- B₂F₄ (diboron tetrafluoride) in No. 14: r2SCAN+rVV10 formation enthalpy -2.54 eV atom⁻¹
- Sc₆Cd₂N in No. 225: r2SCAN formation enthalpy -0.67 eV atom⁻¹
- CsSc₄Zr₈N₁₅ in No. 12: r2SCAN formation enthalpy -1.82 eV atom⁻¹
- Ca4Bi2O9 in R-3c: r2SCAN formation enthalpy -2.19 eV atom⁻¹
- Ti₂WCo in No. 123: r2SCAN formation enthalpy -0.15 eV atom⁻¹
- BiInHf₂O₈ in No. 3: r2SCAN formation enthalpy -2.52 eV atom⁻¹
- TiTaVC₂ in No. 160: r2SCAN formation enthalpy -0.77 eV atom⁻¹
- PbHg3CdZn4Sn3O16 in P1: r2SCAN formation enthalpy -1.31 eV atom⁻¹
- La₃Ti₄O₁₂ in No. 167: r2SCAN formation enthalpy -3.56 eV atom⁻¹
- DyNiAl₂ in No. 63: r2SCAN formation enthalpy -0.69 eV atom⁻¹
- Zr₃ZnO in No. 221: r2SCAN formation enthalpy -1.18 eV atom⁻¹
- CdIn₃GeN₅ in No. 4: r2SCAN formation enthalpy -0.09 eV atom⁻¹
- Cd₂In₃Sn₃O₁₂ in No. 146: PBEsol formation enthalpy -1.53 eV atom⁻¹
- Zr2Ti2Cu2O in I4/mmm: r2SCAN formation enthalpy -0.89 eV atom⁻¹
- w-BN in P63mc: r2SCAN+rVV10 formation enthalpy -1.35 eV atom⁻¹; vs observed: formation enthalpy = -263.2 kJ/mol (powder, 298.15 K, fluorine bomb calorimetry)
- NbW₉ in No. 166: r2SCAN formation enthalpy -0.03 eV atom⁻¹
- Er₂MgIr₃ in No. 123: r2SCAN formation enthalpy -0.78 eV atom⁻¹
- MgMoN₂ in No. 194: r2SCAN formation enthalpy -1.08 eV atom⁻¹
- Pt₃In₂ in No. 194: r2SCAN formation enthalpy -0.58 eV atom⁻¹
- MoAl₃ in No. 71, no spin: r2SCAN formation enthalpy -0.29 eV atom⁻¹
- Sr₂Al₂SiO₇ in No. 113: r2SCAN formation enthalpy -3.30 eV atom⁻¹; vs observed: formation enthalpy = -941.83 kcal/mol, or -3.4035 eV/atom (298 K)
- CoNi in No. 51: PBEsol formation enthalpy -0.01 eV atom⁻¹
- Ti₂Ni₈IrPtAl₄ in No. 123: PBEsol formation enthalpy -0.63 eV atom⁻¹
- NaLa₂CuGa₂Ta₂O₁₂ in No. 86: r2SCAN formation enthalpy -2.74 eV atom⁻¹